alpha-Si3N4 (P31c, trigonal), +1.5% [1-100]/[0001] shear strain / DFT-PBE / theoretical smallest valence-to-conduction band gap at the same k-point: 4.692 eV [experiment: unstrained Si3N4 (P31c): optical gap 5.6 eV (powder, diffuse reflectance edge)]
BaB2S4 (Cc), +2.4% biaxial strain in the (100) plane, other dimensions held / RPBE / harmonic average of the effective mass of holes over crystal directions: 1.984 m₀
rhombohedral Ag5Ge2 (R-3m, rhombohedral), (10-10) biaxial strain, ε = -0.5% / DFT-PBEsol / strain perpendicular to the (10-10) plane: 0.757 %
SrSnHf2O6 (P4/mmm), at 4 GPa / DFT-PBEsol / cell parameter a: 4.083 Å / c lattice constant: 8.171 Å / density ρ: 8.036 g/cm3 / mean nearest-neighbor separation: 2.208 Å / shortest Hf–neighbor distance in the first coordination shell: 2.042 Å / distance from hafnium to the furthest atom in its first coordination sphere: 2.044 Å
A15 Nb3Ir, (001) biaxial strain, ε = +1.2% / PET-OMAD-S (machine-learned potential) / atomic volume: 17.0 A^3/atom [experiment: unstrained Nb3Ir (Pm-3n): volume 16.89 Å³/atom (diffraction)]
orthorhombic LaAsTe (Pnma, orthorhombic), (001) plane strained biaxially by +3.6%, remaining dimensions unchanged / DFT-r2SCAN / energy difference ΔE with respect to the unstrained lattice: 31.81 meV atom⁻¹ / mean in-plane stress (negative in compression): 4.542 GPa
trigonal Zn2SeS (P3m1, trigonal), P3m1 ordering, 12% unlike pairs / MACE-MPA-0 (machine-learned potential) / formation enthalpy: -0.76 eV per atom
rhombohedral Li2TaNbO6 (R3, rhombohedral), (0001) biaxial strain, ε = +2.4% / DFT-PBEsol / atomic volume: 10.9 A^3/atom
trigonal Hg2BiI (P3m1, trigonal) / DFT-PBEsol / density ρ: 9.080 g/cm3 / mean nearest-neighbor separation: 2.937 Å / cell parameter a: 4.393 Å / c lattice constant: 8.066 Å / average Bi-site bond length (6 nearest neighbors): 3.006 Å
monoclinic Al8As5Sb3 (Cm, monoclinic) / HSEsol / theoretical smallest valence-to-conduction band gap at the same k-point: 1.340 eV
Ga4SbAs3 (P-43m) / DFT-PBE / atomic volume: 25.5 A^3/atom
wurtzite ZnS (P63mc), -2% uniaxial strain along [11-20] / SevenNet-0+D3(BJ) (machine-learned potential) / energy difference ΔE with respect to the unstrained lattice: 2.032 meV atom⁻¹ / applied uniaxial stress (σ > 0 for tension): -1.669 GPa
hexagonal CdSiN2 (P-6m2, hexagonal), in the ZnSiN2 lattice / DFT-r2SCAN / mean nearest-neighbor separation: 1.911 Å / average Cd-site bond length (5 nearest neighbors): 1.989 Å
Ga2Te5 (I4/m) / DFT-PBEsol (remark: without LO-TO splitting) / maximum zone-center phonon frequency (no LO-TO splitting): 227 cm⁻¹
tetragonal HfTi2NbN4 (P4mm, tetragonal), (100) biaxial strain, ε = +0.75% / PET-MAD-S 1.6 (machine-learned potential) / atomic volume: 10.6 A^3/atom
cubic perovskite BaZrO3, -1% [111] uniaxial strain / HSE06@PBE / theoretical smallest valence-to-conduction band gap at the same k-point: 5.162 eV [experiment: unstrained BaZrO3 (cubic perovskite, Pm-3m): smallest direct gap 5.3 eV (Gamma-Gamma)]
tetragonal Sr2ZnH6 (I4/mmm, tetragonal) / WC (remark: doubtful: it includes the strain energy of another functional's geometry) / formation enthalpy: -0.52 eV per atom
cubic Nb6CoCu (Pm-3, cubic) / DFT (LDA) (remark: doubtful: the average over energy may be far from the value at the Fermi level itself, and can even change the other way) / D(E) averaged from about 0.2 eV below to about 0.2 eV above E_F: 0.950 states/eV per atom
Ba2Zr2N3F3 (P4mm), -1.5% biaxial strain in the (001) plane, other dimensions held / DFT-PBE (remark: doubtful: the k-mesh, or the interpolation on it, may be too coarse) / D(E) averaged from about 0.2 eV below to about 0.2 eV above E_F: 0.139 states/eV per atom
monoclinic In2GeSnO7 (Cm, monoclinic) / HSE06@PBE / theoretical E_g: 3.34 eV
hexagonal Pd4GeSi (P-6, hexagonal) / PET-OMAD-S (machine-learned potential) / Voigt–Reuss–Hill shear modulus: 50.58 GPa / Hill-averaged Young's modulus: 138.5 GPa / C11: 252.7 GPa / C12: 160.8 GPa / C13: 152.3 GPa / C33: 182.9 GPa
trigonal TiHfNbN3 (P3m1, trigonal) / DFT-r2SCAN / density ρ: 9.409 g/cm3 / mean nearest-neighbor separation: 2.174 Å / cell parameter a: 3.113 Å / c lattice constant: 7.598 Å
orthorhombic CrNbO4 (Pmn21, orthorhombic) / PET-OMat-S (machine-learned potential) (remark: without LO-TO splitting) / maximum zone-center phonon frequency (no LO-TO splitting): 762 cm⁻¹
trigonal Hg2STe (P3m1, trigonal) / PET-OMat-S (machine-learned potential) / atomic volume: 31.9 A^3/atom
wurtzite InAs / revPBE (remark: without LO-TO splitting) / maximum zone-center phonon frequency (no LO-TO splitting): 206 cm⁻¹ [experiment: InAs (P63mc): highest zone-centre phonon 217.2 cm⁻¹ (nanostructure, 78 K, Raman scattering)]
ZrTe2, freestanding sheet / DFT (LDA) / electron work function: 5.12 eV
Sn4S2TeSe (Pm) / DFT (LDA) / theoretical E_g: 0.56 eV
orthorhombic In2Ga2AsSb3 (Pmm2, orthorhombic) / PBE+D3(BJ) (remark: doubtful: it includes the strain energy of another functional's geometry) / formation enthalpy: -0.09 eV per atom
Li2O (Pn-3m) / MACE-MPA-0 (machine-learned potential) (remark: without LO-TO splitting) / maximum zone-center phonon frequency (no LO-TO splitting): 719 cm⁻¹ [experiment: Li2O (antifluorite, Fm-3m): highest zone-centre phonon 520 cm⁻¹ (powder, Raman spectroscopy)]
LiAgClBr (P4/mmm), +1.2% biaxial strain in the (100) plane / MACE-MPA-0 (machine-learned potential) / atomic volume: 22.5 A^3/atom
wurtzite CdS (P63mc, hexagonal), +2.25% [11-20]/[0001] shear strain / DFT (LDA) / lowest optical phonon frequency at Γ (imaginary shown as negative): 42.03 cm⁻¹
tetragonal LaMnZn2 (P4/mmm, tetragonal), (001) biaxial strain, ε = -2.25% / DFT-r2SCAN / D(E) averaged from about 0.2 eV below to about 0.2 eV above E_F: 0.645 states/eV per atom / mean magnitude of the group velocity on the Fermi surface: 4.658 10⁵ m/s / spin polarisation in the vicinity of the Fermi level: -1.06 % / maximum spin magnetic moment on a single atom: 3.740 Bohr magnetons